Calculated properties

Q: What does r2SCAN give for Ti₂YLiO₆ (Pmc2₁, No. 26)?
A: The V/N is 10.8 Å³/atom.

Task: estimate the r2SCAN+rVV10 result for PbSe₄ (P2₁, No. 4).
Answer: V/N 28.3 Å³/atom

Q: What does r2SCAN give for Zn2GeS4 (I-42m)?
A: The V/N is 21.2 Å³/atom.

Q: What does r2SCAN give for Cd₄CeSr₄LiAs₇ (R3m, No. 160)?
A: The V/N is 26.2 Å³/atom.

Task: estimate the r2SCAN result for rock-salt CdTe (Fm-3m) (no spin).
Answer: V/N 28.1 Å³/atom
Measurements on CdTe (F-43m) find a volume of 34.01 Å³/atom (diffraction).

Task: estimate the r2SCAN result for Al₂AuRbTe₄ (C2/c, No. 15).
Answer: V/N 38.5 Å³/atom

Q: What does r2SCAN give for MgCsH₃ (Pmmn, No. 59)?
A: The V/N is 17.3 Å³/atom.

Q: What does r2SCAN give for Co₅FeW₃Ti₃CaNa₂As₉ (P31m, No. 157)?
A: The V/N is 17.2 Å³/atom.

Task: estimate the r2SCAN+U result for V₂Ti₃Ga₂O₁₂ (C2/m, No. 12).
Answer: V/N 12.9 Å³/atom

Q: What does r2SCAN+rVV10 give for Mo₂NbHg₂KTe₂Se₄ (Cmcm, No. 63)?
A: The V/N is 24.3 Å³/atom.

Q: What does PBEsol give for Ag₅CuCa (I4̄m2, No. 119)?
A: The V/N is 18.0 Å³/atom.

Q: What does r2SCAN+rVV10 give for GaLiGeSi₄As₂ (R3m, No. 160)?
A: The V/N is 21.1 Å³/atom.